ScGaAlN3 (I4mm), uniaxially strained by -0.8% along [001] | PET-OMat-S (machine-learned potential) | volume 10.0 Å³ per atom
CdZn2SSe2 (I-4m2) | r²SCAN | volume 23.5 Å³ per atom
chalcostibite CuSbS2, uniaxially strained by +0.5% along [001] | PET-OMat-S (machine-learned potential) | volume 21.3 Å³ per atom; vs measured: unstrained CuSbS2 (Pnma): volume = 20.69 Å³/atom (diffraction)
WTi2S5Te (P3m1) | rVV10 | volume 20.3 Å³ per atom
TaTiWSi6 (Fmm2) | PET-MAD-S 1.6 (machine-learned potential) | volume 13.8 Å³ per atom
ZnMgPtSb (F-43m) | N12 | volume 17.7 Å³ per atom
Dy4Pt4BiSb3 (P-43m) | PBEsol | volume 23.6 Å³ per atom
TaRuSb (F-43m), +3.6% uniaxial strain along [001] | PET-OMAD-S (machine-learned potential) | volume 19.3 Å³ per atom
Ti3Ta2NbMn3Ru3 (Cmm2) | r2SCAN+rVV10 | volume 14.2 Å³ per atom
WRu2In (P4/mmm) | r²SCAN | volume 15.7 Å³ per atom
TiMo7 (Cmmm) | r2SCAN+D3(BJ)-ATM | volume 15.5 Å³ per atom
spinel CdIn2O4 (Fd-3m), under biaxial strain of +2.4% in the (111) plane | r2SCAN+rVV10 | volume 14.1 Å³ per atom; vs measured: unstrained CdIn2O4 (Fd-3m): volume = 13.75 Å³/atom (diffraction)
LaAuO2 (R-3m) | OFR2 | volume 19.0 Å³ per atom
TiVTaS6 (P3m1) | r2SCAN+D3(BJ) | volume 18.6 Å³ per atom
Mo2PtCu (Pmm2) | r²SCAN | volume 14.5 Å³ per atom
ordered Mg0.4Cd0.6Se (I-4m2) | r2SCAN+rVV10 | volume 27.4 Å³ per atom
Sc2IrZn (Fm-3m) | LAK | volume 18.0 Å³ per atom
La2InSn3Al4 (Amm2) | LDA | volume 23.5 Å³ per atom
Ti3Cu3SiGe2 (P-62m) | optPBE-vdW | volume 14.6 Å³ per atom
ordered PbSi0.25Ge0.75 (R3m) | LDA | volume 28.1 Å³ per atom
NiGe (P4/nmm), under biaxial strain of -3% in the (110) plane | HISS | volume 12.1 Å³ per atom; vs measured: unstrained NiGe (Pnma): volume = 13.40 Å³/atom (diffraction)
MnRuAl (P4/nmm) | PET-OMat-S (machine-learned potential) | volume 12.6 Å³ per atom
ordered CdI1.5Cl1.5 (C2), under biaxial strain of +3% in the (001) plane | PBEsol (remark: doubtful) | volume 43.7 Å³ per atom
ZrTiSnS6 (P3m1) | r2SCAN+D3(BJ) | volume 21.6 Å³ per atom
ordered Cs0.8Li0.2I (R-3m) | MACE-MPA-0 (machine-learned potential) | volume 51.3 Å³ per atom
ordered Cd0.6Hg0.4S0.4Te0.6 (Imm2) | PET-MAD-S 1.6+D3(BJ) (machine-learned potential) | volume 30.5 Å³ per atom
MnCoNiTl (F-43m) | LDA | volume 13.1 Å³ per atom
V2TaSn (Cmcm), -0.75% biaxial strain in the (001) plane | PBEsol | volume 15.7 Å³ per atom
Hf2InN (R3m) | r²SCAN | volume 16.8 Å³ per atom
ordered Cs0.25Rb0.75I2 (Cm) | optPBE-vdW | volume 53.4 Å³ per atom
ordered Hf0.5Ti0.5O2 (I41/amd) | r²SCAN | volume 12.1 Å³ per atom
CsRb2YI6 (R3) | PET-MAD-S 1.6+D3(BJ) (machine-learned potential) | volume 51.7 Å³ per atom